Computed values

Q: What does r2SCAN meta-GGA give for Bi replacing Pt (site 3 of 3) in AlPt3 [P4/mbm, no. 127] (site fraction 1/24)?
A: The lattice constant a is 5.510 Å, the unit-cell parameter c is 7.949 Å and the per-atom volume change ΔV/V0 is 2.282 %.

Task: estimate the r2SCAN+D3(BJ) result for P replacing S (site 1 of 4) in Nb2ZrHfS8 [C2/m, no. 12] (site fraction 1/16).
Answer: lattice constant a 24.11 Å, b lattice parameter 3.521 Å, unit-cell parameter c 6.100 Å, average bond length at the dopant site (3 nearest neighbors) 2.468 Å and per-atom volume change ΔV/V0 -0.129 %

Q: What does r2SCAN meta-GGA give for In replacing Hg (site 2 of 2) in HgCuSeBr [Pmma, no. 51] (site fraction 1/8)?
A: The lattice constant a is 9.974 Å, the b lattice parameter is 4.306 Å, the unit-cell parameter c is 9.796 Å, the average bond length at the dopant site (2 nearest neighbors) is 2.782 Å and the per-atom volume change ΔV/V0 is 0.493 %.

Task: estimate the r2SCAN meta-GGA result for Rh2NiZn3 [P-3m1].
Answer: lattice constant a 4.165 Å, unit-cell parameter c 10.20 Å, D_calc 9.982 g cm⁻³, average nearest-neighbor distance 2.523 Å and shortest interatomic distance d_min 2.514 Å

Q: What does r2SCAN meta-GGA give for Ta5B2Ge [I4/mcm, no. 140]?
A: The lattice constant a is 6.247 Å and the unit-cell parameter c is 11.61 Å.
Experimentally, Ta5B2Ge (I4/mcm) has a = 6.239, c = 11.578 Å.

Q: What does r2SCAN meta-GGA give for Bi substituting for Nb (site 1 of 2) in TaNb3N4 [Imm2] (16.7% Bi)?
A: The lattice constant a is 2.993 Å, the b lattice parameter is 11.74 Å, the unit-cell parameter c is 5.190 Å, the average bond length at the dopant site (6 nearest neighbors) is 2.428 Å and the per-atom volume change ΔV/V0 is 5.000 %.

Q: What does r2SCAN meta-GGA give for Se substituting for Te (next to 4 Pb and 2 Sn) in Pb3SnTe4 [Cmmm] (1 in 16) (remark: doubtful: the cells may differ in a second way, such as a distortion that only some of them made, so their differences needn't come from the stated change)?
A: The lattice constant a is 9.241 Å, the b lattice parameter is 12.95 Å, the unit-cell parameter c is 4.568 Å, the average bond length at the dopant site (6 nearest neighbors) is 3.175 Å and the per-atom volume change ΔV/V0 is -0.241 %.

Q: What does r2SCAN meta-GGA give for Mo replacing Pt in Ag3Pt [Pm-3m, no. 221] (11.1% Mo-doped)?
A: The lattice constant a is 4.064 Å, the average bond length at the dopant site (12 nearest neighbors) is 2.913 Å and the per-atom volume change ΔV/V0 is 0.910 %.

Task: estimate the HSE06 hybrid DFT result for Si replacing O in delafossite CuYO2 [R-3m, no. 166] (site fraction 1/14).
Answer: lattice constant a 3.537 Å, unit-cell parameter c 17.55 Å, average distance from the dopant atom to the nearest neighboring atom 2.061 Å and per-atom volume change ΔV/V0 3.413 %

Task: estimate the r2SCAN meta-GGA result for O replacing C in AlZr3C2 MAX phase [P63/mmc, no. 194] (site fraction 1/12).
Answer: lattice constant a 3.331 Å, unit-cell parameter c 19.82 Å, average bond length at the dopant site (6 nearest neighbors) 2.346 Å and per-atom volume change ΔV/V0 -0.837 %

Task: estimate the r2SCAN meta-GGA result for InBi3Te6 [Cmc21, no. 36].
Answer: lattice constant a 12.48 Å, b lattice parameter 15.75 Å and unit-cell parameter c 7.432 Å

Q: What does DFT (PBEsol) give for Mg4ZnS4Se [Cm]?
A: The lattice constant a is 6.917 Å, the b lattice parameter is 3.998 Å, the unit-cell parameter c is 16.45 Å, the D_calc is 2.726 g cm⁻³, the average nearest-neighbor distance is 2.420 Å and the mean interatomic distance between selenium and its 4 nearest neighbouring atoms is 2.483 Å.

Task: estimate the DFT (PBEsol) result for Se replacing S (next to 2 As) in As2S5 [Fdd2, no. 43] (site fraction 1/30).
Answer: lattice constant a 10.55 Å, b lattice parameter 22.52 Å, unit-cell parameter c 6.458 Å, average bond length at the dopant site (2 nearest neighbors) 2.406 Å and per-atom volume change ΔV/V0 0.716 %

Task: estimate the DFT (PBEsol) result for Si replacing Ga (site 3 of 3) in Ga4AgIr3Sr2 [C222, no. 21] (site fraction 1/12).
Answer: lattice constant a 6.088 Å, b lattice parameter 6.093 Å, unit-cell parameter c 10.27 Å, average bond length at the dopant site (5 nearest neighbors) 2.442 Å and per-atom volume change ΔV/V0 -0.544 %

Task: estimate the r2SCAN meta-GGA result for InPd2La2 [P4/mbm, no. 127].
Answer: lattice constant a 7.944 Å and unit-cell parameter c 3.939 Å

Q: What does r2SCAN meta-GGA give for Te substituting for S (site 1 of 2) in Cd5S3Se2 [Cm] (1 in 9)?
A: The lattice constant a is 7.371 Å, the b lattice parameter is 21.32 Å, the unit-cell parameter c is 4.258 Å, the average bond length at the dopant site (4 nearest neighbors) is 2.791 Å and the per-atom volume change ΔV/V0 is 2.249 %.

Q: What does DFT (PBEsol) give for Ni5PdPt2 [R3m, no. 160]?
A: The lattice constant a is 2.632 Å and the unit-cell parameter c is 49.54 Å.

Task: estimate the r2SCAN+D3(BJ) result for Tl replacing Si in InSiTe3 [P-31m, no. 162] (25% Tl-doped).
Answer: lattice constant a 7.130 Å, unit-cell parameter c 7.267 Å, average bond length at the dopant site (4 nearest neighbors) 2.771 Å and per-atom volume change ΔV/V0 2.333 %

Task: estimate the r2SCAN meta-GGA result for Si replacing B (site 2 of 2) in AlB2P3 [P63mc, no. 186] (site fraction 1/16).
Answer: lattice constant a 3.420 Å, unit-cell parameter c 17.43 Å, average bond length at the dopant site (4 nearest neighbors) 2.231 Å and per-atom volume change ΔV/V0 1.997 %

Q: What does r2SCAN meta-GGA give for CaAcOsO6 [P312]?
A: The lattice constant a is 5.555 Å and the unit-cell parameter c is 5.149 Å.

Q: What does r2SCAN meta-GGA give for Nb substituting for Ta (site 1 of 2) in Ta2MoSi2C5 [P3m1] (12.5% Nb)?
A: The lattice constant a is 3.216 Å, the unit-cell parameter c is 13.79 Å, the average bond length at the dopant site (4 nearest neighbors) is 2.106 Å and the per-atom volume change ΔV/V0 is 0.038 %.

Q: What does r2SCAN meta-GGA give for Pd3IrGe2Si2 [Pm, no. 6]?
A: The lattice constant a is 5.609 Å, the b lattice parameter is 3.518 Å and the unit-cell parameter c is 6.200 Å.

Task: estimate the r2SCAN meta-GGA result for Al2S3 [R-3, no. 148].
Answer: lattice constant a 6.002 Å and unit-cell parameter c 16.99 Å

Task: estimate the r2SCAN meta-GGA result for As substituting for Si (site 7 of 10) in SnGeSi10 [Pmm2] (1 in 20).
Answer: lattice constant a 3.926 Å, b lattice parameter 3.944 Å, unit-cell parameter c 16.64 Å, average bond length at the dopant site (4 nearest neighbors) 2.447 Å and per-atom volume change ΔV/V0 0.292 %

Q: What does r2SCAN meta-GGA give for Y6Rh5Ga [C2/m]?
A: The lattice constant a is 8.438 Å, the b lattice parameter is 14.63 Å and the unit-cell parameter c is 4.856 Å.

Q: What does r2SCAN meta-GGA give for Zn replacing Al in Al2GaP2Sb [I-4m2, no. 119] (site fraction 1/10)?
A: The lattice constant a is 3.987 Å, the unit-cell parameter c is 17.40 Å, the average bond length at the dopant site (4 nearest neighbors) is 2.497 Å and the per-atom volume change ΔV/V0 is -0.527 %.

Q: What does r2SCAN meta-GGA give for AlGa2As3 [R3, no. 146]?
A: The lattice constant a is 6.924 Å and the unit-cell parameter c is 19.77 Å.

Task: estimate the r2SCAN meta-GGA result for AlNi2Ti [P63/mmc, no. 194].
Answer: lattice constant a 3.988 Å and unit-cell parameter c 7.583 Å

Q: What does r2SCAN meta-GGA give for Al4Cu2Fe [Fmmm, no. 69]?
A: The lattice constant a is 5.700 Å, the b lattice parameter is 5.752 Å, the unit-cell parameter c is 11.69 Å, the D_calc is 5.040 g cm⁻³, the average nearest-neighbor distance is 2.443 Å and the mean interatomic distance between aluminum and its 11 nearest neighbouring atoms is 2.660 Å.

Q: What does r2SCAN meta-GGA give for AlGa7N8 [P3m1, no. 156]?
A: The lattice constant a is 3.173 Å and the unit-cell parameter c is 20.64 Å.

Task: estimate the r2SCAN meta-GGA result for Cu substituting for Si (site 5 of 5) in SiC [P3m1] (1 in 35).
Answer: lattice constant a 3.082 Å, unit-cell parameter c 12.61 Å, average bond length at the dopant site (4 nearest neighbors) 2.006 Å and per-atom volume change ΔV/V0 0.433 %

Task: estimate the r2SCAN meta-GGA result for Sn3In3Se8 [R-3m, no. 166].
Answer: lattice constant a 8.142 Å and unit-cell parameter c 21.11 Å